With GGA-PBEsol, we obtain for BaEr<sub>2</sub>NiO<sub>5</sub> (space group Immm, #71) a volume per atom of 13.0 A^3/atom. When BaEr2NiO5 (Immm) is measured, the volume is 13.54 Å³/atom (diffraction).
With GGA-PBEsol, we obtain for palladium phosphide sulfide (space group P2<sub>1</sub>3, #198) a volume per atom of 16.2 A^3/atom.
With GGA-PBEsol, we obtain for Sr2CaPdAl3Ge2 (space group Amm2) a volume per atom of 21.6 A^3/atom.
With GGA-PBEsol, we obtain for Co<sub>3</sub>PtPd<sub>2</sub> (space group C2/m, #12) a volume per atom of 12.8 A^3/atom.
Calculations on Y<sub>2</sub>PdGe (space group P2<sub>1</sub>/m, #11) with PET-MAD-S 1.6 (machine-learned potential) yield a volume per atom of 22.9 A^3/atom.
With HSE, we obtain for MgHgSi2P4 (space group I-4) a volume per atom of 20.9 A^3/atom.
With GGA-PBEsol, we obtain for Sc<sub>4</sub>TaP<sub>5</sub> (space group Immm, #71) a volume per atom of 17.4 A^3/atom.
Calculations on YClBr2 (space group C2/m) with rev-vdW-DF2 yield a volume per atom of 33.2 A^3/atom.